PBEsol gives hexagonal Au₅Mn (P-62m) (at 6 GPa) a net magnetic moment of 0.70 μB per atom.
r2SCAN gives TaNi2Ga (Fm-3m) a volume of 13.0 Å³ per atom. In the lab, it shows a volume of 13.05 Å³/atom (diffraction).
MS1 predicts that SrNiSn2Si (I4mm) has a computed band gap of 0.00 eV.
r2SCAN predicts that tetragonal ordered Mg₀.₂Hg₀.₈S₀.₂Te₀.₈ (I-4m2) (at 6 GPa) has a volume of 29.7 Å³ per atom.
PET-OMAD-S (machine-learned potential) gives rhombohedral ordered Mg₀.₅Cd₀.₂₅Zn₀.₂₅S (R3m) (remark: without LO-TO splitting) a highest zone-center phonon frequency of 360 cm⁻¹.
MACE-MPA-0+D3(BJ) (machine-learned potential) gives Sc3AsS2Se4 (Cm) a shear modulus (Hill average) of 29.66 GPa, a Young's modulus (Hill average) of 73.24 GPa and a Poisson's ratio (Hill average) of 0.235.
r2SCAN gives CaAlBiO (P63mc) a volume of 22.6 Å³ per atom.
r2SCAN gives Ba4N2BrI (R-3m) a mean electron effective mass of 0.57 electron masses.